| compound | symmetry | case | theory | remark | result | lab value |
|---|---|---|---|---|---|---|
| Zn2HgSeTe2 | I-4m2 | Li substituting for Hg, 1 in 5 | PET-OMat-S (machine-learned potential) | - | ΔE_sub -1.3 eV | - |
| zinc-blende cadmium monoxide | - | (110) face, film thickness 3.6 Å | MACE-MPA-0 (machine-learned potential) | - | surface energy 0.6 J m⁻² | CdO (Fm-3m): mean surface energy 0.5 J/m² (rough surface enthalpy from heat of dissolution of powder, heat of solution calorimetry) |
| cubic MgIr2Si | Fm-3m | neutral Si on the Ir site, cell size N_atoms = 32 | GGA-PBEsol | - | DOS near E_F (about ±0.4 eV) 0.285 states/eV per atom | - |
| L12 Pt3Fe | Pm-3m | - | PET-OMat-S (machine-learned potential) | not the ground state | atomic volume 15 Å3/atom | volume 14.42 Å³/atom (diffraction) |
| WN | P63mc | B substituting for N, 1 in 18 | r2SCAN meta-GGA | - | DOS near E_F (about ±0.4 eV) 0.529 states/eV per atom | - |
| trigonal GaAlN2 | P3m1 | (11-20) face, film thickness 9.4 Å | GGA-PBEsol | - | electron affinity χ 3.5 eV | - |
| monoclinic Ge5STe4 | Cm | (010) face, film thickness 4.1 Å | GGA-PBEsol | - | calculated energy gap 0.5 eV | - |
| rhombohedral Ba2PCl | R-3m | (11-20) face, film thickness 9.2 Å | r2SCAN meta-GGA | - | valence band maximum below the vacuum level 3.0 eV | - |
| HfVO4 | Cmmm | (010) surface, 6.7 Å film | revPBE | - | DOS near E_F (about ±0.2 eV) 0.296 states/eV per atom; maximum site-projected spin moment 1.076 Bohr magnetons | - |
| orthorhombic TaW2Mo | Cmm2 | (010) face, film thickness 6.8 Å | PET-OMAD-S (machine-learned potential) | - | surface energy 3.2 J m⁻² | - |
| orthorhombic Y3NbO7 | Cmcm | - | MACE-MPA-0 (machine-learned potential) | - | bulk modulus 158 GPa | - |
| monoclinic Fe2CoNi | Cm | - | SevenNet-0 (machine-learned potential) | - | formation energy -0.1 eV per atom | - |